DFT results

cubic Li2RhIn (F-43m) by PET-OMAD-S (machine-learned potential) → longitudinal speed of sound in a polycrystal 4.200 km/s, transverse speed of sound in a polycrystal 1.994 km/s, elastic Debye temperature 270.3 K
rock-salt scandium monosulfide (Fm-3m), at 5 GPa by PET-OMAD-S (machine-learned potential) → longitudinal speed of sound in a polycrystal 7.355 km/s, transverse speed of sound in a polycrystal 4.064 km/s, elastic Debye temperature 531.8 K
Laves phase RbBi2 by PET-OMAD-S (machine-learned potential) → longitudinal speed of sound in a polycrystal 2.456 km/s, transverse speed of sound in a polycrystal 1.262 km/s, elastic Debye temperature 127.5 K [measured: Debye temperature = 127 K (single crystal, calorimetric, low-temperature specific heat)]
zinc-blende cadmium selenide (F-43m), +0.8% biaxial strain in the (001) plane by PBEsol → longitudinal speed of sound in a polycrystal 3.577 km/s, transverse speed of sound in a polycrystal 1.660 km/s, elastic Debye temperature 182.6 K [measured: unstrained CdSe (P63mc): longitudinal speed of sound = 3.68 km/s (polycrystal, 295 K, ultrasonic pulse-echo), transverse speed of sound = 1.622 km/s (polycrystal, 295 K, ultrasonic pulse-echo), Debye temperature = 181 K]